In experiments on C6H12O6Re2S2 (P-1), a = 6.044, b = 7.345, c = 7.84 Å (single crystal, 173 K, single-crystal X-ray diffraction, on the paper's own axes). Within r²SCAN+rVV10, C6H12O6Re2S2 (space group P-1, triclinic) (under 4 GPa pressure) is found to have a lattice parameter a of 5.710 Å, a unit cell dimension b of 6.915 Å, a c of 7.338 Å, a density of 3.927 g/cc, a mean distance to the closest neighbouring atom of 1.294 Å and a shortest C–neighbor distance in the first coordination shell of 1.083 Å.

the rubidium titanium tungsten nitride Rb2TiWN4 (space group I-4, tetragonal) ((001) biaxial strain, ε = -1%) was studied in HSE06, where its lattice parameter a equals 5.864 Å, its c equals 8.590 Å, its density equals 5.157 g/cc, its mean distance to the closest neighbouring atom equals 2.162 Å, its shortest W–neighbor distance in the first coordination shell equals 1.850 Å and its maximum first-shell W–neighbour separation r_max equals 1.850 Å.

Ge3S2Te4 (space group P3m1, trigonal) ((0001) biaxial strain, ε = +1%) was studied in r²SCAN+rVV10, where its lattice parameter a equals 3.704 Å, its c equals 19.46 Å, its density equals 5.691 g/cc, its mean distance to the closest neighbouring atom equals 2.664 Å, its shortest Ge–neighbor distance in the first coordination shell equals 2.508 Å and its maximum first-shell Ge–neighbour separation r_max equals 2.783 Å.

Within r²SCAN, Ta7Cu6 intermetallic (space group R-3m, rhombohedral) ((0001) biaxial strain, ε = +0.5%) is found to have a lattice parameter a of 4.986 Å, a c of 27.24 Å, a density of 14.00 g/cc, a mean distance to the closest neighbouring atom of 2.579 Å, a shortest Cu–neighbor distance in the first coordination shell of 2.449 Å and a maximum first-shell Cu–neighbour separation r_max of 3.022 Å.

the calcium mercury germanide CaHgGe (space group P63/mmc, hexagonal) was studied in r²SCAN, where its lattice parameter a equals 4.530 Å, its c equals 8.239 Å, its density equals 7.105 g/cc, its mean distance to the closest neighbouring atom equals 2.854 Å and its shortest distance between mercury and a neighbouring atom equals 2.616 Å.

Within r²SCAN, VNi7Ge2 (space group I4/mmm) (at 6 GPa) is found to have a lattice parameter a of 3.527 Å, a c of 19.13 Å, a density of 8.473 g/cc, a mean distance to the closest neighbouring atom of 2.363 Å, a shortest Ni–neighbor distance in the first coordination shell of 2.325 Å and a maximum first-shell Ni–neighbour separation r_max of 2.494 Å.

ordered CdSn0.5Ge0.5As2 (space group Fmm2, orthorhombic) was studied in r²SCAN, where its lattice parameter a equals 8.357 Å, its unit cell dimension b equals 8.359 Å, its c equals 12.30 Å, its density equals 5.534 g/cc and its mean distance to the closest neighbouring atom equals 2.532 Å.

Within r²SCAN, Ga4NP3 (space group P3m1, trigonal) is found to have a lattice parameter a of 3.696 Å, a c of 12.15 Å, a density of 4.457 g/cc, a mean distance to the closest neighbouring atom of 2.204 Å, a shortest N–neighbor distance in the first coordination shell of 1.961 Å and a maximum first-shell N–neighbour separation r_max of 2.197 Å.

Within r²SCAN+D3(BJ), PtHf3S4Te4 (space group P2/m, monoclinic) ((100) biaxial strain, ε = +2%) is found to have a lattice parameter a of 6.557 Å, a unit cell dimension b of 3.822 Å, a c of 13.02 Å, a density of 6.973 g/cc, a mean distance to the closest neighbouring atom of 2.632 Å and a shortest Te–neighbor distance in the first coordination shell of 2.857 Å.

Within GGA-PBEsol, TaMnRhPt (space group Pmmm) (spins parallel) is found to have a lattice parameter a of 3.783 Å, a unit cell dimension b of 3.840 Å, a c of 3.906 Å, a density of 15.62 g/cc and a mean distance to the closest neighbouring atom of 2.695 Å.

Experiment gives La2NiSb (Pnma) a = 8.256, b = 4.522, c = 11.955 Å (powder and single-crystal X-ray diffraction, on the paper's own axes). the lanthanum nickel antimonide La2NiSb (space group Pnma, orthorhombic) (uniaxial strain ∥ [001]: +2%) was studied in r²SCAN, where its lattice parameter a equals 8.228 Å, its unit cell dimension b equals 4.564 Å, its c equals 11.98 Å, its density equals 6.768 g/cc, its mean distance to the closest neighbouring atom equals 2.729 Å and its shortest La–neighbor distance in the first coordination shell equals 2.733 Å.

Within r²SCAN, Sc4As2SbSe (space group P2/m, monoclinic) ((001) biaxial strain, ε = +2.4%) is found to have a lattice parameter a of 7.004 Å, a unit cell dimension b of 4.031 Å, a c of 6.767 Å, a density of 4.907 g/cc, a mean distance to the closest neighbouring atom of 2.783 Å and a shortest As–neighbor distance in the first coordination shell of 2.747 Å.